Relaxed structures from a DFT study of Co on Ta's site in LiTaO3 (R3c)

They can include metastable forms and reference structures, such as a clean host or a free molecule. Learned potentials proposed many of the starting structures, and made any amorphous part.

A periodic cell (CoLi38O114Ta37, atomic moments summing to 1.9 μB), relaxed in r2SCAN with forces of up to 0.12 eV/Å left:
190
Lattice="7.706 10.3812 4.6005 12.8434 -1.483 -4.6005 -5.1374 11.8642 -4.6005" pbc="T T T"
Li 7.706 10.384 -9.02
O 8.29 8.978 -7.445
O 6.203 10.58 -7.446
O 8.626 11.593 -7.443
Li 5.209 8.932 -6.862
Li 10.207 8.934 -6.859
Li 7.711 13.277 -6.853
Ta 10.276 5.925 -6.182
Ta 2.564 10.382 -6.182
Co 7.713 10.375 -6.187
Ta 10.281 14.835 -6.18
O 6.762 9.156 -5.261
O 9.233 10.179 -5.261
O 12.2 3.018 -5.224
O 9.277 4.607 -5.221
O 6.793 5.724 -5.226
O 11.926 5.73 -5.222
O 4.542 7.485 -5.233
O 9.628 7.461 -5.227
O 1.567 9.056 -5.221
O 11.802 9.089 -5.232
O -0.919 10.175 -5.224
O 4.216 10.178 -5.223
O 7.104 11.803 -5.247
O 1.922 11.91 -5.223
O 12.195 11.921 -5.226
O 4.13 13.501 -5.223
O 9.281 13.513 -5.219
O 6.78 14.574 -5.235
O 11.925 14.633 -5.223
O 9.628 16.368 -5.225
O 11.84 17.957 -5.221
Li 10.275 2.956 -4.564
Li 2.589 7.418 -4.574
Li 7.715 7.438 -4.624
Li 12.833 7.43 -4.575
Li 5.159 11.84 -4.611
Li -0.008 11.87 -4.564
Li 10.243 11.866 -4.606
Li 7.699 16.295 -4.575
Li 12.855 16.318 -4.564
Ta 7.702 4.449 -3.878
Ta 12.84 4.445 -3.876
Ta -0.005 8.902 -3.877
Ta 5.15 8.928 -3.893
Ta 10.249 8.897 -3.898
Ta 2.569 13.35 -3.878
Ta 7.716 13.321 -3.9
Ta 12.844 13.346 -3.878
Ta 10.279 17.796 -3.875
Ta 10.311 -0.03 -3.84
Ta -2.615 13.333 -3.839
Ta 15.418 17.843 -3.84
O 6.161 7.587 -2.958
O 10.899 10.444 -2.957
O 6.054 13.12 -2.953
O 8.639 -0.214 -2.914
O 5.773 1.529 -2.918
O 10.927 1.531 -2.921
O 3.567 3.128 -2.916
O 8.71 3.121 -2.922
O 13.84 3.126 -2.914
O 6.059 4.239 -2.921
O 11.194 4.243 -2.917
O 3.215 5.985 -2.93
O 8.354 5.978 -2.921
O 13.476 5.987 -2.923
O 1.01 7.583 -2.921
O 11.253 7.597 -2.924
O -1.649 8.701 -2.917
O 3.514 8.701 -2.925
O 8.604 8.704 -2.937
O 13.758 8.693 -2.929
O 0.643 10.431 -2.918
O 5.793 10.439 -2.914
O 16.057 10.428 -2.916
O -1.57 12.022 -2.919
O 3.567 12.025 -2.917
O 8.707 12.008 -2.926
O 13.849 12.029 -2.92
O 0.915 13.144 -2.923
O 11.195 13.146 -2.921
O 16.339 13.139 -2.916
O -1.938 14.876 -2.914
O 3.208 14.881 -2.923
O 8.341 14.853 -2.929
O 13.491 14.882 -2.923
O 1.003 16.484 -2.918
O 6.141 16.472 -2.928
O 11.275 16.473 -2.914
O 16.415 16.488 -2.913
O 3.49 17.595 -2.919
O 8.627 17.582 -2.923
O 13.758 17.592 -2.926
O 10.927 19.324 -2.916
Li 7.703 1.476 -2.268
Li 0.004 5.934 -2.264
Li 5.142 5.937 -2.28
Li 10.273 5.933 -2.267
Li 15.407 5.936 -2.264
Li 2.569 10.381 -2.267
Li 7.704 10.382 -2.275
Li 12.835 10.385 -2.278
Li -0.005 14.837 -2.269
Li 5.137 14.824 -2.278
Li 10.27 14.828 -2.269
Li 15.416 14.832 -2.268
Li 7.703 19.275 -2.264
Ta -0.009 2.96 -1.574
Ta 5.126 2.955 -1.565
Ta 10.264 2.961 -1.586
Ta 2.572 7.415 -1.58
Ta 7.703 7.416 -1.589
Ta 12.845 7.419 -1.578
Ta 17.992 7.41 -1.573
Ta 0.001 11.875 -1.586
Ta 5.138 11.87 -1.583
Ta 10.277 11.861 -1.586
Ta 15.427 11.86 -1.564
Ta 2.564 16.329 -1.565
Ta 7.704 16.31 -1.582
Ta 12.851 16.308 -1.586
Ta 5.135 20.774 -1.572
O 1.918 0.052 -0.608
O 4.119 1.651 -0.601
O 1.623 2.749 -0.586
O 6.782 2.759 -0.621
O 4.492 4.501 -0.62
O 9.636 4.493 -0.618
O 1.573 6.097 -0.617
O 6.699 6.097 -0.631
O 11.838 6.097 -0.624
O 4.224 7.216 -0.627
O 9.352 7.21 -0.63
O 14.486 7.217 -0.618
O 1.93 8.948 -0.625
O 7.063 8.947 -0.622
O 17.362 8.932 -0.587
O 12.192 8.951 -0.626
O 4.134 10.548 -0.622
O 9.274 10.543 -0.619
O 14.41 10.54 -0.616
O 19.549 10.536 -0.607
O 17.062 11.643 -0.602
O 1.64 11.658 -0.616
O 6.784 11.662 -0.617
O 11.924 11.653 -0.63
O 4.495 13.403 -0.628
O 9.633 13.395 -0.628
O 14.772 13.394 -0.62
O 1.567 14.995 -0.619
O 6.705 14.984 -0.623
O 11.843 14.999 -0.616
O 4.218 16.11 -0.619
O 9.352 16.103 -0.626
O 7.062 17.838 -0.62
O 1.939 17.855 -0.606
O 4.136 19.468 -0.586
O 1.653 20.562 -0.607
Li 2.568 4.44 0.039
Li 7.704 4.449 0.036
Li 5.139 8.904 0.037
Li 10.271 8.898 0.038
Li 15.424 8.904 0.039
Li 2.569 13.35 0.039
Li 7.71 13.345 0.038
Li 12.845 13.346 0.037
Li 5.13 17.803 0.038
Ta 5.136 5.935 0.72
Ta 10.272 5.936 0.722
Ta 2.57 10.382 0.722
Ta 7.705 10.382 0.723
Ta 12.84 10.381 0.722
Ta 5.137 14.83 0.72
Ta 10.273 14.829 0.721
O 3.488 5.731 1.674
O 5.786 7.466 1.681
O 10.912 7.464 1.686
O 3.571 9.067 1.69
O 8.708 9.059 1.684
O 13.846 9.056 1.678
O 6.057 10.176 1.683
O 11.193 10.18 1.683
O 8.351 11.914 1.682
O 6.138 13.506 1.685
O 8.631 14.621 1.686
O 5.784 16.365 1.675
Li 7.708 7.417 2.356
Li 5.136 11.861 2.356
Li 10.271 11.866 2.356

A periodic cell (CoLi38O114Ta37, charge +2, atomic moments summing to 3.6 μB), relaxed in r2SCAN:
190
Lattice="7.706 10.3812 4.6005 12.8434 -1.483 -4.6005 -5.1374 11.8642 -4.6005" pbc="T T T"
Li 7.708 10.381 -9.135
O 8.301 9.023 -7.474
O 6.197 10.515 -7.482
O 8.575 11.632 -7.517
Li 5.091 8.903 -6.947
Li 10.249 8.862 -6.906
Li 7.723 13.356 -6.928
Co 7.711 10.434 -6.337
Ta 10.279 5.917 -6.191
Ta 2.557 10.383 -6.187
Ta 10.278 14.832 -6.194
O 7.084 11.726 -5.366
O 4.583 7.519 -5.253
O 6.881 9.137 -5.271
O 9.171 10.239 -5.325
O 9.239 13.476 -5.257
O 12.193 3.015 -5.223
O 9.277 4.61 -5.22
O 6.803 5.718 -5.223
O 11.923 5.731 -5.219
O 9.641 7.483 -5.247
O 1.571 9.055 -5.215
O 11.773 9.096 -5.235
O -0.918 10.18 -5.222
O 4.239 10.166 -5.249
O 1.925 11.908 -5.22
O 12.189 11.927 -5.217
O 4.12 13.497 -5.218
O 6.786 14.542 -5.24
O 11.909 14.622 -5.218
O 9.622 16.349 -5.217
O 11.839 17.948 -5.221
Li 10.272 2.957 -4.573
Li 2.58 7.408 -4.586
Li 7.76 7.378 -4.582
Li 12.852 7.42 -4.584
Li 5.084 11.847 -4.565
Li -0.003 11.866 -4.574
Li 7.691 16.311 -4.584
Li 12.848 16.312 -4.576
Li 10.271 11.913 -4.53
Ta 10.294 -0.017 -3.873
Ta 7.704 4.439 -3.88
Ta 12.824 4.446 -3.874
Ta 10.312 8.823 -3.864
Ta 0.004 8.915 -3.87
Ta 5.067 8.916 -3.863
Ta -2.586 13.337 -3.882
Ta 12.848 13.346 -3.878
Ta 2.56 13.354 -3.877
Ta 7.751 13.406 -3.859
Ta 10.281 17.775 -3.873
Ta 15.407 17.828 -3.871
O 6.148 7.607 -2.969
O 8.6 8.717 -2.995
O 5.809 10.447 -2.978
O 10.883 10.428 -2.977
O 8.705 12.002 -2.969
O 6.073 13.109 -2.986
O 8.645 -0.223 -2.916
O 5.766 1.528 -2.923
O 10.935 1.502 -2.905
O 3.564 3.13 -2.919
O 8.715 3.11 -2.921
O 13.842 3.131 -2.925
O 6.061 4.237 -2.918
O 11.19 4.226 -2.912
O 3.21 6 -2.939
O 8.352 5.982 -2.934
O 13.477 5.979 -2.918
O 11.255 7.546 -2.909
O 1.002 7.584 -2.916
O -1.645 8.692 -2.924
O 3.476 8.72 -2.917
O 13.748 8.681 -2.937
O 0.63 10.444 -2.912
O 16.056 10.423 -2.921
O -1.613 12.019 -2.892
O 3.565 12.023 -2.928
O 13.849 12.03 -2.916
O 0.897 13.143 -2.923
O 11.192 13.144 -2.928
O 16.342 13.129 -2.923
O -1.943 14.87 -2.921
O 3.202 14.881 -2.918
O 8.382 14.872 -2.916
O 13.496 14.893 -2.924
O 1.004 16.49 -2.921
O 6.152 16.467 -2.937
O 11.288 16.475 -2.907
O 16.413 16.506 -2.911
O 3.491 17.595 -2.921
O 8.627 17.58 -2.92
O 13.766 17.618 -2.915
O 10.904 19.32 -2.926
Li 7.696 1.468 -2.272
Li -0.005 5.93 -2.268
Li 5.137 5.939 -2.286
Li 15.412 5.926 -2.269
Li 7.707 10.385 -2.28
Li 12.833 10.378 -2.284
Li -0.008 14.846 -2.271
Li 5.139 14.823 -2.289
Li 15.427 14.828 -2.274
Li 7.705 19.282 -2.269
Li 10.262 5.901 -2.245
Li 2.547 10.4 -2.247
Li 10.301 14.834 -2.241
Ta -0.018 2.963 -1.586
Ta 5.128 2.963 -1.577
Ta 10.252 2.95 -1.584
Ta 2.545 7.391 -1.563
Ta 7.697 7.419 -1.597
Ta 12.878 7.406 -1.557
Ta 17.985 7.401 -1.585
Ta -0.004 11.892 -1.584
Ta 5.142 11.865 -1.591
Ta 10.273 11.855 -1.588
Ta 15.419 11.854 -1.574
Ta 2.568 16.327 -1.573
Ta 7.691 16.348 -1.559
Ta 12.871 16.298 -1.588
Ta 5.142 20.774 -1.585
O 1.918 0.054 -0.626
O 4.117 1.645 -0.601
O 1.617 2.748 -0.595
O 6.775 2.755 -0.62
O 4.489 4.497 -0.622
O 9.643 4.482 -0.617
O 1.563 6.08 -0.615
O 6.694 6.106 -0.644
O 11.842 6.096 -0.621
O 4.212 7.213 -0.63
O 9.347 7.206 -0.642
O 14.505 7.21 -0.616
O 1.927 8.944 -0.624
O 12.197 8.941 -0.632
O 17.361 8.923 -0.589
O 7.064 8.952 -0.643
O 4.133 10.548 -0.636
O 9.268 10.539 -0.636
O 14.412 10.536 -0.62
O 19.539 10.534 -0.625
O 11.919 11.644 -0.644
O 17.065 11.635 -0.598
O 1.624 11.656 -0.614
O 6.786 11.657 -0.638
O 4.506 13.401 -0.649
O 9.637 13.394 -0.635
O 14.776 13.39 -0.621
O 1.561 15.002 -0.62
O 6.707 14.989 -0.634
O 11.847 15.016 -0.612
O 4.216 16.113 -0.621
O 9.346 16.109 -0.623
O 1.94 17.864 -0.6
O 7.048 17.855 -0.616
O 4.136 19.478 -0.584
O 1.653 20.561 -0.624
Li 2.561 4.435 0.036
Li 7.702 4.453 0.031
Li 5.138 8.902 0.028
Li 10.27 8.895 0.03
Li 15.426 8.897 0.042
Li 2.572 13.348 0.03
Li 7.709 13.344 0.03
Li 12.84 13.344 0.03
Li 5.123 17.811 0.04
Ta 5.132 5.933 0.711
Ta 10.275 5.936 0.72
Ta 2.566 10.376 0.722
Ta 7.702 10.379 0.719
Ta 12.841 10.378 0.713
Ta 5.136 14.83 0.71
Ta 10.266 14.833 0.723
O 3.485 5.718 1.68
O 5.78 7.462 1.673
O 10.914 7.461 1.683
O 3.567 9.061 1.685
O 8.711 9.06 1.673
O 13.848 9.06 1.68
O 6.054 10.169 1.671
O 11.193 10.176 1.673
O 8.344 11.916 1.671
O 6.137 13.508 1.672
O 8.627 14.625 1.683
O 5.778 16.366 1.673
Li 7.708 7.421 2.334
Li 5.139 11.856 2.334
Li 10.264 11.864 2.329

A periodic cell (CoLi38O114Ta37, charge -3, atomic moments summing to 3 μB), relaxed in r2SCAN:
190
Lattice="7.706 10.3812 4.6005 12.8434 -1.483 -4.6005 -5.1374 11.8642 -4.6005" pbc="T T T"
Li 7.708 10.378 -8.934
O 8.371 8.909 -7.557
O 6.102 10.541 -7.557
O 8.65 11.692 -7.556
Li 5.283 8.936 -6.822
Li 10.17 8.998 -6.822
Li 7.673 13.206 -6.822
Ta 10.272 5.938 -6.185
Ta 2.58 10.38 -6.186
Co 7.707 10.381 -6.176
Ta 10.272 14.822 -6.186
O 12.206 3.007 -5.233
O 9.271 4.6 -5.234
O 6.775 5.727 -5.236
O 11.924 5.713 -5.234
O 4.45 7.433 -5.211
O 9.637 7.432 -5.197
O 6.635 8.99 -5.19
O 11.89 9.032 -5.21
O 1.557 9.064 -5.233
O 9.447 10.147 -5.19
O -0.927 10.173 -5.233
O 4.189 10.186 -5.196
O 1.921 11.918 -5.236
O 12.204 11.9 -5.236
O 7.039 12.004 -5.189
O 4.145 13.516 -5.235
O 9.297 13.525 -5.197
O 11.932 14.624 -5.235
O 6.785 14.676 -5.211
O 9.643 16.367 -5.234
O 11.846 17.963 -5.232
Li 10.281 2.959 -4.563
Li 2.569 7.436 -4.55
Li 12.827 7.402 -4.55
Li 7.705 7.454 -4.642
Li 5.175 11.847 -4.635
Li 10.243 11.841 -4.637
Li -0.006 11.862 -4.563
Li 7.727 16.303 -4.55
Li 12.848 16.318 -4.563
Ta 10.295 -0.033 -3.855
Ta 12.878 4.444 -3.899
Ta 7.704 4.456 -3.892
Ta -0.019 8.87 -3.899
Ta 5.237 8.897 -3.94
Ta 10.226 8.983 -3.94
Ta -2.605 13.346 -3.855
Ta 2.578 13.345 -3.891
Ta 7.658 13.261 -3.94
Ta 12.839 13.339 -3.891
Ta 10.263 17.826 -3.899
Ta 15.432 17.826 -3.855
O 8.607 -0.197 -2.931
O 5.798 1.535 -2.933
O 10.915 1.543 -2.927
O 3.579 3.121 -2.933
O 8.704 3.135 -2.932
O 13.851 3.113 -2.925
O 6.057 4.248 -2.937
O 11.206 4.247 -2.94
O 3.214 5.957 -2.911
O 8.355 5.976 -2.923
O 13.506 5.971 -2.928
O 6.125 7.547 -2.878
O 0.988 7.564 -2.927
O 11.311 7.572 -2.928
O -1.659 8.695 -2.925
O 3.472 8.664 -2.929
O 8.627 8.69 -2.901
O 13.786 8.702 -2.911
O 0.646 10.419 -2.941
O 5.783 10.43 -2.902
O 10.953 10.428 -2.879
O 16.059 10.436 -2.934
O -1.55 12.023 -2.926
O 3.569 12.022 -2.923
O 8.712 12.023 -2.901
O 13.844 12.018 -2.937
O 0.934 13.14 -2.933
O 11.198 13.144 -2.923
O 6.045 13.168 -2.879
O 16.323 13.151 -2.932
O -1.903 14.891 -2.932
O 3.221 14.877 -2.938
O 8.338 14.907 -2.929
O 13.483 14.867 -2.934
O 16.418 16.448 -2.931
O 1 16.457 -2.931
O 6.123 16.485 -2.91
O 11.271 16.478 -2.94
O 3.484 17.586 -2.934
O 8.627 17.608 -2.928
O 13.758 17.576 -2.927
O 10.93 19.335 -2.926
Li 7.718 1.488 -2.273
Li 0.008 5.925 -2.263
Li 5.135 5.921 -2.258
Li 15.414 5.939 -2.262
Li 10.286 5.95 -2.298
Li 2.582 10.36 -2.298
Li 7.708 10.38 -2.296
Li 12.855 10.382 -2.257
Li 0.002 14.816 -2.273
Li 5.131 14.837 -2.257
Li 10.253 14.828 -2.297
Li 15.401 14.834 -2.273
Li 7.699 19.275 -2.262
Ta 0.008 2.955 -1.579
Ta 5.138 2.953 -1.58
Ta 10.3 2.976 -1.594
Ta 7.703 7.415 -1.595
Ta 12.794 7.42 -1.62
Ta 17.988 7.425 -1.578
Ta 2.602 7.455 -1.62
Ta -0.001 11.836 -1.594
Ta 5.143 11.866 -1.594
Ta 10.277 11.859 -1.594
Ta 15.424 11.867 -1.58
Ta 2.561 16.319 -1.58
Ta 7.727 16.265 -1.62
Ta 12.823 16.327 -1.594
Ta 5.127 20.761 -1.578
O 1.934 0.045 -0.626
O 4.156 1.636 -0.646
O 1.671 2.767 -0.649
O 6.797 2.767 -0.633
O 4.501 4.5 -0.633
O 9.625 4.507 -0.638
O 1.568 6.098 -0.636
O 6.717 6.083 -0.61
O 11.846 6.082 -0.618
O 4.221 7.206 -0.617
O 9.356 7.211 -0.624
O 14.487 7.205 -0.637
O 1.917 8.947 -0.619
O 7.062 8.943 -0.615
O 12.202 8.95 -0.618
O 17.32 8.96 -0.65
O 4.139 10.539 -0.623
O 9.276 10.54 -0.615
O 14.405 10.544 -0.632
O 19.545 10.549 -0.627
O 1.662 11.658 -0.637
O 6.786 11.66 -0.615
O 11.925 11.671 -0.611
O 17.057 11.677 -0.646
O 4.481 13.388 -0.612
O 9.629 13.393 -0.624
O 14.758 13.399 -0.633
O 1.57 14.976 -0.632
O 6.702 14.988 -0.617
O 11.837 14.978 -0.637
O 4.219 16.099 -0.633
O 9.361 16.114 -0.618
O 1.91 17.829 -0.647
O 7.069 17.84 -0.637
O 4.133 19.415 -0.649
O 1.644 20.548 -0.627
Li 7.714 4.445 0.032
Li 2.583 4.456 0.02
Li 5.137 8.897 0.031
Li 10.277 8.895 0.031
Li 15.4 8.904 0.02
Li 2.564 13.342 0.032
Li 7.709 13.347 0.031
Li 12.845 13.353 0.032
Li 5.14 17.779 0.02
Ta 5.143 5.932 0.717
Ta 10.272 5.932 0.709
Ta 2.572 10.382 0.709
Ta 7.707 10.38 0.715
Ta 12.841 10.383 0.717
Ta 5.137 14.825 0.717
Ta 10.277 14.826 0.709
O 3.495 5.734 1.672
O 5.789 7.465 1.672
O 10.917 7.47 1.663
O 3.581 9.057 1.664
O 8.704 9.052 1.675
O 13.838 9.057 1.672
O 6.059 10.182 1.675
O 11.192 10.178 1.673
O 8.36 11.909 1.674
O 6.141 13.5 1.673
O 8.624 14.616 1.663
O 5.789 16.353 1.671
Li 7.704 7.404 2.352
Li 5.132 11.87 2.352
Li 10.286 11.866 2.352

A periodic cell (CoLi38O114Ta37, charge -1, atomic moments summing to 1 μB), relaxed in r2SCAN:
190
Lattice="7.706 10.3812 4.6005 12.8434 -1.483 -4.6005 -5.1374 11.8642 -4.6005" pbc="T T T"
Li 7.706 10.387 -8.984
O 8.281 8.97 -7.436
O 6.196 10.59 -7.438
O 8.644 11.591 -7.437
Li 5.246 8.938 -6.834
Li 10.189 8.966 -6.834
Li 7.692 13.242 -6.832
Ta 10.278 5.931 -6.176
Ta 2.568 10.38 -6.175
Co 7.708 10.386 -6.209
Ta 10.276 14.834 -6.176
O 12.202 3.016 -5.225
O 9.276 4.602 -5.223
O 6.789 5.729 -5.229
O 11.929 5.727 -5.225
O 9.63 7.443 -5.206
O 4.521 7.471 -5.23
O 1.562 9.055 -5.224
O 6.72 9.142 -5.229
O 11.819 9.081 -5.23
O -0.921 10.174 -5.223
O 4.196 10.19 -5.201
O 9.269 10.153 -5.232
O 1.916 11.916 -5.225
O 7.124 11.851 -5.233
O 12.197 11.916 -5.23
O 4.135 13.505 -5.228
O 9.293 13.519 -5.204
O 6.779 14.595 -5.231
O 11.929 14.632 -5.224
O 9.629 16.369 -5.225
O 11.841 17.96 -5.221
Li 7.706 7.471 -4.653
Li 10.276 2.957 -4.562
Li 2.593 7.425 -4.566
Li 12.826 7.431 -4.567
Li 5.179 11.839 -4.633
Li 10.23 11.84 -4.648
Li -0.008 11.87 -4.561
Li 7.703 16.29 -4.568
Li 12.853 16.319 -4.56
Ta 12.859 4.447 -3.884
Ta 7.702 4.458 -3.879
Ta -0.009 8.888 -3.882
Ta 5.213 8.924 -3.928
Ta 10.216 8.946 -3.924
Ta 2.576 13.348 -3.879
Ta 7.694 13.275 -3.924
Ta 12.839 13.341 -3.878
Ta 10.27 17.811 -3.882
Ta 10.307 -0.028 -3.835
Ta -2.609 13.335 -3.836
Ta 15.42 17.841 -3.835
O 8.633 -0.211 -2.913
O 5.779 1.531 -2.917
O 10.919 1.542 -2.926
O 3.569 3.125 -2.915
O 8.706 3.127 -2.925
O 13.843 3.119 -2.916
O 6.058 4.242 -2.922
O 11.203 4.248 -2.922
O 3.218 5.974 -2.923
O 8.358 5.976 -2.914
O 13.483 5.987 -2.925
O 1.01 7.578 -2.924
O 6.163 7.572 -2.938
O 11.266 7.613 -2.932
O -1.653 8.702 -2.917
O 3.526 8.683 -2.933
O 8.622 8.7 -2.898
O 13.766 8.701 -2.923
O 0.646 10.423 -2.922
O 5.789 10.431 -2.897
O 16.06 10.43 -2.917
O 10.911 10.451 -2.942
O -1.555 12.022 -2.925
O 3.565 12.024 -2.914
O 8.706 12.016 -2.9
O 13.848 12.026 -2.921
O 0.923 13.145 -2.924
O 6.045 13.123 -2.942
O 16.337 13.141 -2.915
O 11.197 13.15 -2.914
O -1.93 14.879 -2.914
O 3.211 14.881 -2.923
O 8.325 14.851 -2.934
O 13.489 14.877 -2.925
O 1.003 16.479 -2.913
O 6.134 16.473 -2.922
O 11.27 16.477 -2.92
O 16.417 16.482 -2.912
O 3.489 17.595 -2.916
O 8.625 17.584 -2.924
O 13.755 17.585 -2.925
O 10.929 19.329 -2.917
Li 7.706 1.481 -2.266
Li 0.009 5.934 -2.261
Li 5.145 5.936 -2.272
Li 15.406 5.939 -2.26
Li 10.282 5.95 -2.281
Li 2.583 10.365 -2.283
Li 7.705 10.381 -2.272
Li 12.836 10.386 -2.272
Li -0.002 14.831 -2.265
Li 5.137 14.822 -2.273
Li 10.255 14.827 -2.281
Li 15.412 14.832 -2.266
Li 7.703 19.272 -2.26
Ta -0.006 2.957 -1.57
Ta 5.129 2.956 -1.565
Ta 10.274 2.971 -1.588
Ta 2.596 7.438 -1.602
Ta 7.704 7.415 -1.586
Ta 12.816 7.426 -1.599
Ta 17.992 7.414 -1.57
Ta 0.005 11.863 -1.587
Ta 5.139 11.866 -1.585
Ta 10.277 11.862 -1.586
Ta 15.427 11.862 -1.564
Ta 2.564 16.327 -1.564
Ta 7.711 16.284 -1.598
Ta 12.839 16.31 -1.587
Ta 5.133 20.773 -1.57
O 1.919 0.05 -0.603
O 4.125 1.65 -0.607
O 1.631 2.75 -0.589
O 6.785 2.763 -0.62
O 4.495 4.501 -0.618
O 9.632 4.497 -0.62
O 1.578 6.108 -0.622
O 6.704 6.091 -0.618
O 11.836 6.094 -0.624
O 4.229 7.215 -0.618
O 9.353 7.208 -0.618
O 14.475 7.213 -0.622
O 7.063 8.944 -0.611
O 17.356 8.937 -0.589
O 1.93 8.953 -0.626
O 12.19 8.955 -0.62
O 4.136 10.545 -0.617
O 9.275 10.544 -0.61
O 14.409 10.541 -0.616
O 19.551 10.536 -0.601
O 17.062 11.646 -0.608
O 1.648 11.66 -0.619
O 6.784 11.661 -0.611
O 11.925 11.658 -0.621
O 4.493 13.4 -0.622
O 9.633 13.395 -0.621
O 14.768 13.395 -0.62
O 1.569 14.992 -0.618
O 6.704 14.979 -0.618
O 11.842 14.989 -0.619
O 4.219 16.108 -0.617
O 9.357 16.103 -0.626
O 7.068 17.829 -0.623
O 1.936 17.853 -0.608
O 4.135 19.463 -0.586
O 1.652 20.564 -0.602
Li 2.572 4.449 0.036
Li 7.706 4.448 0.041
Li 5.141 8.903 0.038
Li 10.27 8.897 0.039
Li 15.414 8.902 0.038
Li 2.569 13.349 0.041
Li 7.71 13.343 0.039
Li 12.846 13.347 0.041
Li 5.134 17.796 0.038
Ta 5.139 5.935 0.723
Ta 10.272 5.936 0.721
Ta 2.572 10.382 0.721
Ta 7.706 10.381 0.724
Ta 12.84 10.381 0.723
Ta 5.139 14.829 0.722
Ta 10.273 14.827 0.721
O 3.49 5.732 1.678
O 5.789 7.465 1.688
O 10.913 7.466 1.687
O 3.576 9.065 1.689
O 8.706 9.057 1.689
O 13.842 9.057 1.679
O 6.058 10.18 1.688
O 11.192 10.182 1.688
O 8.354 11.911 1.687
O 6.137 13.503 1.689
O 8.629 14.618 1.686
O 5.786 16.361 1.677
Li 7.709 7.413 2.361
Li 5.134 11.863 2.361
Li 10.275 11.868 2.361
